DFT results

Q: What does r²SCAN+rVV10 give for tetragonal MnPt<sub>8</sub> (I4/mmm, #139)?
A: The average volume per atom is 15.0 Å3/atom.

Task: estimate the DFT (PBEsol) result for W4GeSi7 (Pmm2) (remark: without LO-TO splitting).
Answer: highest optical phonon frequency at Γ 454 cm-1

Task: estimate the r2SCAN meta-GGA result for tetragonal Sr<sub>2</sub>MnO<sub>4</sub> (I4/mmm, #139) (+2.4% biaxial (100) strain at constant perpendicular cell length) (remark: not the ground state; without LO-TO splitting).
Answer: highest optical phonon frequency at Γ 507 cm-1

Q: What does HSE06 hybrid DFT give for fluorite-type SrCl<sub>2</sub> (biaxially strained by -1.2% in the (111) plane)?
A: The theoretical min. direct gap is 6.815 eV.
Experimentally, unstrained SrCl2 (Fm-3m) has a band gap of 7.5 eV.

Q: What does DFT-LDA give for Sc2S2Se (Immm) (-1% uniaxial strain along [001])?
A: The E<sub>strain</sub> is 0.507 meV/atom and the axial stress under uniaxial loading (tensile positive) is -0.672 GPa.

Task: estimate the DFT-LDA result for hexagonal MnAl<sub>5</sub> (P-62m, #189) (biaxially strained by +1% in the (0001) plane).
Answer: theoretical bandgap 0.00 eV

Task: estimate the TASK result for tetragonal RbCdPO<sub>4</sub> (I-4, #82).
Answer: theoretical min. direct gap 5.708 eV

Task: estimate the r2SCAN meta-GGA result for rhombohedral Hf<sub>2</sub>Cu<sub>3</sub>Ga (R-3m, #166).
Answer: average volume per atom 15.1 Å3/atom

Q: What does HSE06 hybrid DFT give for Al2GaB6 (R-3m)?
A: The N(E) within ~0.2 eV of E<sub>F</sub> is 0.111 states/eV per atom.

Task: estimate the SOGGA result for plattnerite (PbO<sub>2</sub>) (uniaxial [100] strain of -1.5%) (remark: doubtful: the cells may differ in a second way, such as a distortion that only some of them made, so their differences needn't come from the stated change).
Answer: E<sub>strain</sub> 0.139 meV/atom and axial stress under uniaxial loading (tensile positive) -0.544 GPa

Q: What does r2SCAN meta-GGA give for SrCu2Sn (R-3m)?
A: The theoretical bandgap is 0.00 eV.

Q: What does HSE06 hybrid DFT give for trigonal CaPtWO<sub>6</sub> (P312, #149) (in the SrPtWO<sub>6</sub> lattice)?
A: The lowest optical phonon frequency at Γ (imaginary shown as negative) is 95.78 cm-1.

Q: What does PET-OMAD-S (machine-learned potential) give for orthorhombic ordered Zn<sub>0.5</sub>Hg<sub>0.5</sub>S (Pmn2<sub>1</sub>, #31) (biaxially strained by -0.75% in the (001) plane)?
A: The E<sub>strain</sub> is 0.538 meV/atom and the ⟨σ<sub>∥</sub>⟩ (tension positive) is -0.517 GPa.

Q: What does r2SCAN meta-GGA give for RuB2-type OsB<sub>2</sub> (under 1.5 GPa)?
A: The electron-phonon coupling constant λ is 0.482 and the mean free path l<sub>e</sub> of conduction electrons at 300 K is 6.924 nm.
As measured, OsB2 (orthorhombic, Pmmn) at ambient pressure has an electron–phonon coupling constant of 0.41 (ceramic, by McMillan's formula, heat capacity and Tc).

Task: estimate the r2SCAN meta-GGA result for orthorhombic Ni<sub>2</sub>CuAl<sub>3</sub> (Cmmm, #65).
Answer: lowest optical phonon frequency at Γ (imaginary shown as negative) 86.76 cm-1

Q: What does HSE06+D3 give for CdI2-type NiO<sub>2</sub> (uniaxial [1-100] strain of +0.8%)?
A: The average volume per atom is 10.1 Å3/atom.

Q: What does r2SCAN meta-GGA give for tetragonal Sc<sub>2</sub>NbZn (P4/mmm, #123)?
A: The average volume per atom is 19.5 Å3/atom.

Task: estimate the r2SCAN meta-GGA result for trigonal Sc<sub>2</sub>AlN<sub>3</sub> (P-3m1, #164) (biaxially strained by -1% in the (0001) plane).
Answer: strain perpendicular to the (0001) plane 0.371 %

Q: What does RS-DDH give for monoclinic Cu<sub>3</sub>Al<sub>2</sub>GaS<sub>6</sub> (C2/m, #12)?
A: The theoretical bandgap is 2.29 eV.

Task: estimate the EAM (force field) result for AgPd2Pt5 (Amm2).
Answer: modulus of rigidity (Hill average) 59.92 GPa, Young's modulus (Voigt–Reuss–Hill average) 166.3 GPa, maximum phonon frequency at Γ (simulation cell) 213.8 cm-1, Ag<sub>3</sub>Pt<sub>5</sub>–Pd<sub>3</sub>Pt<sub>5</sub> mixing energy (Amm2 endmembers as reference) -1.319 meV/atom, Poisson's ratio (Voigt–Reuss–Hill average) 0.388 and longitudinal sound velocity v<sub>l</sub> (polycrystalline) 4.285 km s⁻¹

Task: estimate the AM05 result for monoclinic Ti<sub>4</sub>TaNbMo<sub>6</sub> (Cm, #8) (remark: doubtful: it includes the strain energy of another functional's geometry).
Answer: E<sub>form</sub> -0.13 eV atom⁻¹

Task: estimate the HSE03 result for cubic ordered Nb<sub>3</sub>Al<sub>0.5</sub>Ga<sub>0.5</sub> (Pm-3, #200).
Answer: N(E) within ~0.2 eV of E<sub>F</sub> 1.137 states/eV per atom

Task: estimate the DFT (PBEsol) result for trigonal La<sub>3</sub>As<sub>2</sub>Bi (P-3m1, #164) (remark: without LO-TO splitting).
Answer: highest optical phonon frequency at Γ 171 cm-1

Q: What does DFT (PBEsol) give for tetragonal Cs<sub>2</sub>Rb<sub>2</sub>OI<sub>2</sub> (I4/mmm, #139)?
A: The average volume per atom is 41.7 Å3/atom.